First-principles data

Lu2SCl4 [Pnna]
functional: PBEsol ΔSCF, scaled to measurement
estimated energy of Ce³⁺'s lowest 4f-5d absorption: 3.46 eV

LiPtRhO4 [Imma]
functional: DFT (r2SCAN)
volume: 11.3 Å³ per atom